TaWC2 [P4/mmm], +1.2% biaxial strain in the (100) plane | r²SCAN (remark: doubtful) | E(ε) − E(0) 6.118 meV atom⁻¹
Al4Se3S [P3m1] | PET-OMAD-S+D3(BJ) (machine-learned potential) (remark: without LO-TO splitting) | highest-frequency Γ mode without LO–TO splitting 466 cm-1
rhombohedral InGaS2 [R3m, rhombohedral] | r²SCAN+D3(BJ) | effective mass of electrons 0.19 m_e
monoclinic NaLiFe2O4 [P2/m, monoclinic] | PBE | crystal density 4.463 g/cc | avg. NN distance rNN 2.038 angstrom | unit-cell edge length a 5.090 angstrom | cell parameter along the b axis 2.957 angstrom | unit cell dimension c 5.359 angstrom | lattice parameter β (conventional cell) 108.5 degrees
LiInOTe [Pmm2] | PBE | lowest ω_opt(Γ) (< 0 if imaginary) 57.70 cm-1
rhombohedral Cs6OI4 [R-3c, rhombohedral] | SevenNet-0 (machine-learned potential) (remark: without LO-TO splitting) | highest-frequency Γ mode without LO–TO splitting 153 cm-1
BaSrTi2O6 [Pmm2] | r²SCAN | unit-cell edge length a 3.943 angstrom | cell parameter along the b axis 5.616 angstrom | unit cell dimension c 5.629 angstrom | crystal density 5.551 g/cc | avg. NN distance rNN 2.079 angstrom | shortest O nearest-neighbour distance 1.891 angstrom
trigonal PbGe2Se3 [P-3m1, trigonal] | PBEsol | average volume per atom 23.6 Å³ per atom
tetragonal barium dioxide, -1% strain applied along the [100] axis | PBEsol | lowest ω_opt(Γ) (< 0 if imaginary) 166.1 cm-1 | average high-frequency dielectric constant 3.673 | long-wavelength index of refraction (isotropic average) 1.916; vs measured: unstrained BaO2 (I4/mmm): refractive index 1.85 (at 589 nm, greatest principal value)
Mo5B2Si (T2), pressurized to 10 GPa | r²SCAN | dilatation ΔV/V -3.224 %
monoclinic CrPtTe4 [P2/m, monoclinic], pressurized to 8 GPa | rev-vdW-DF2 | unit-cell edge length a 5.290 angstrom | cell parameter along the b axis 3.879 angstrom | unit cell dimension c 6.664 angstrom | crystal density 9.197 g/cc | avg. NN distance rNN 2.640 angstrom | shortest Cr nearest-neighbour distance 2.631 angstrom
Pt3S2Se4 [Cm] | r²SCAN+rVV10 (remark: doubtful: it includes the strain energy of another functional's geometry) | formation energy from the elements -0.45 eV/atom
monoclinic Pd2Se3S [P21, monoclinic], (001) plane strained biaxially by +1% | rev-vdW-DF2 | unit-cell edge length a 5.836 angstrom | cell parameter along the b axis 5.933 angstrom | unit cell dimension c 7.195 angstrom | crystal density 6.422 g/cc | avg. NN distance rNN 2.365 angstrom | shortest Pd nearest-neighbour distance 2.393 angstrom
monoclinic RuNi3Si8 [C2/m, monoclinic], pressurized to 4.5 GPa | PBEsol | DOS within ~0.4 eV of EF 0.209 states/eV per atom
AuCu3-type YIn3 | PBE | formation energy from the elements -0.43 eV/atom
L12 LaPb3 [Pm-3m], -1% biaxial strain in the (001) plane | r²SCAN | average volume per atom 30.2 Å³ per atom; vs measured: unstrained LaPb3 (Pm-3m): volume 30.16 Å³/atom (diffraction)